Experimentally, unstrained WSe2 (2H, P63/mmc) has a band gap of 1.2 eV (bulk, indirect). With GW (G0W0@PBE), we obtain for 2H-tungsten diselenide in P6_3/mmc (under biaxial strain of -0.5% in the (0001) plane) (remark: doubtful) a calculated electronic band gap of 1.59 eV.
When unstrained InGaO3 (β-Ga2O3 type, C2/m) is measured, the band gap is 3.3 eV (approximate). Calculations on InGaO3 in R3c (-3% biaxial strain in the (11-20) plane) with HSE06@PBE yield a calculated electronic band gap of 3.16 eV.
As measured, unstrained GeSe (Pnma) has a band gap of 1.08 eV (powder, optical reflectance). Calculations on alpha-germanium selenide in Pnma (under biaxial strain of -2% in the (100) plane) with HSE06@PBE yield a calculated electronic band gap of 0.67 eV.
With GLLB-SC, we obtain for a sheet of MoSSe (-2% biaxial strain in its plane) a calculated electronic band gap of 2.39 eV.
With DFT (PBE), we obtain for Ge1 O4 Si1 in Cmmm a calculated electronic band gap of 2.70 eV.
With DFT-LDA, we obtain for Mo1 N4 Ti1 Zr2 in I-4m2 (under biaxial strain of -1% in the (001) plane) a calculated electronic band gap of 0.00 eV.
Measurements on unstrained GeO2 (rutile, P42/mnm) find a band gap of 4.68 eV (10 K, optical absorption). With GW (G0W0@PBEsol), we obtain for rutile GeO2 in P42/mnm (+0.75% uniaxial strain along [001]) a calculated electronic band gap of 3.56 eV.
Calculations on Na5Cl3I2 in C2/m (+0.5% biaxial strain in the (001) plane) with HSE06@PBE yield a calculated electronic band gap of 4.37 eV.
With DFT (PBE), we obtain for C2 Cu1 Li3 O6 in C2/m (under an applied pressure of 12 GPa) a calculated electronic band gap of 1.17 eV.
Calculations on WSiC2 in P63mc (+3% biaxial strain in the (0001) plane) with WC yield a calculated electronic band gap of 0.00 eV.
With AM05, we obtain for KAlZr2O6 in P4/mmm (remark: doubtful: the gap is so narrow that the bands may be crossed or inverted) a calculated electronic band gap of 0.10 eV.
With DFT (PBE), we obtain for Sn2GeSi in Pm (-3% uniaxial strain along [001]) a calculated electronic band gap of 0.00 eV.
With DFT (PBEsol), we obtain for Pb6 Te7 Zn1 in R-3m a calculated electronic band gap of 0.20 eV.
With DFT (PBE), we obtain for Co2 Si2 Ti1 V1 in P2_1/m (under biaxial strain of -2% in the (001) plane) a calculated electronic band gap of 0.00 eV.
With DFT (PBE), we obtain for half-Heusler HfPdSn in F-43m a calculated electronic band gap of 0.41 eV.
With PBE0@PBE, we obtain for Zn2SSe in P-4m2 (+2.4% uniaxial strain along [001]) a calculated electronic band gap of 3.18 eV.
Calculations on Cd2 S1 Se1 in P-4m2 (+3% biaxial (110) strain at constant perpendicular cell length) with mBJ yield a calculated electronic band gap of 1.92 eV.
Calculations on Ge1 Se1 Sn1 Te1 in Pmc2_1 (under biaxial strain of -2% in the (100) plane) with HSE03 yield a calculated electronic band gap of 0.65 eV.
Calculations on Cr1 Pt1 S4 in P2/m (under biaxial strain of +2% in the (100) plane) with hybrid DFT (HSE06) yield a calculated electronic band gap of 0.00 eV.
With DFT (PBEsol), we obtain for Cu2 Ga1 O4 Sc1 in P-3m1 a calculated electronic band gap of 1.05 eV.
Calculations on In6PAs5 in P3m1 (-2.4% biaxial strain in the (0001) plane) with hybrid DFT (HSE06) yield a calculated electronic band gap of 0.56 eV.
Calculations on Cd2SbVAs4 in Pmm2 with r2SCAN0 yield a calculated electronic band gap of 0.00 eV.
With HSE06@PBE, we obtain for Ga2 S2 Te1 in I4_1md a calculated electronic band gap of 2.89 eV.
With DFT-LDA, we obtain for Pb2SnTiO6 in I4/m (-2% biaxial strain in the (100) plane) a calculated electronic band gap of 2.09 eV.